MoNbSSe3 (space group P3m1) by DFT-r2SCAN → density of states within about 0.2 eV of the Fermi level 0.457 states/eV per atom
Bi2Te3 (space group R-3m) by PBE+D3(BJ) → shear modulus (Hill average) 23.50 GPa, Young's modulus (Hill average) 58.54 GPa, elastic constant C11 75.14 GPa, elastic constant C12 18.23 GPa, elastic constant C13 27.66 GPa [experiment: shear modulus 18 GPa (polycrystal, 300 K, resonant ultrasound), Young's modulus 47 GPa (polycrystal, 300 K, resonant ultrasound), C11 68.47 GPa (single crystal, 300 K), C12 21.8 GPa (280 K, ultrasound), C13 27.04 GPa (single crystal, 300 K)]
Al3AsSb2 (space group P3m1) by PET-MAD-S 1.6+D3(BJ) (machine-learned potential) → shear modulus (Hill average) 30.68 GPa, Young's modulus (Hill average) 77.94 GPa, elastic constant C11 100.5 GPa, elastic constant C12 36.41 GPa, elastic constant C13 29.97 GPa, elastic constant C33 115.8 GPa
BiSbTe3 (space group P21/m), biaxially strained by +0.5% in the (001) plane by HSE03 → calculated band gap 0.33 eV
AlGaIn2P2As2 (space group Pm), biaxially strained by +1.2% in the (010) plane by DFT-PBE → lattice constant a 6.857 Å, lattice constant b 4.081 Å, lattice constant c 7.238 Å, density 4.413 g/cm³, mean distance to the nearest neighbour 2.481 Å, shortest distance from As to its first shell of neighbours 2.490 Å
MnFeP2S6, sheet by DFT-PBEsol → magnetic moment 0.83 μB/atom
L11 CuPt (space group R-3m) by DFT (LDA) (remark: doubtful) → density of states within about 0.2 eV of the Fermi level 0.393 states/eV per atom
ZrGeO4 (space group P-4m2), fixed ZrNbO4 cell by DFT-PBEsol → calculated smallest direct gap 0.254 eV